FeV2Se4 (space group Cm); r2SCAN; heat of formation -0.8 eV per atom
C49-titanium disilicide; r2SCAN; bulk modulus B 135 GPa [measured: TiSi2 (Fddd): bulk modulus 148.9 GPa (single crystal, Hill average of Nakamura's measured elastic constants)]